First-principles data

When GaVO$_{4}$ (space group P2/c) is calculated with MACE-MPA-0 (machine-learned potential), the min. optical phonon freq. at Γ (imag. as negative) is 102.7 1/cm.
When monoclinic Ag2BeBrI3 (space group No. 8) is calculated with DFT (PBEsol), the polycrystalline longitudinal elastic wave velocity v$_{l}$ is 2.277 km/s, the transverse wave speed c$_{T}$ in a polycrystalline solid is 1.123 km/s and the Debye temperature from elastic constants is 118.0 K.
When SrInCuS$_{3}$ (space group Cmcm) is calculated with DFT (PBEsol), the bulk modulus B$_{0}$ is 59 GPa.
Measurements on AgAlS2 (P3m1) find a volume of 18.14 Å³/atom (diffraction). We ran BEEF-vdW on AgAlS$_{2}$ (space group P$\bar{4}$m2) and found that its volume is 22 A^3/atom.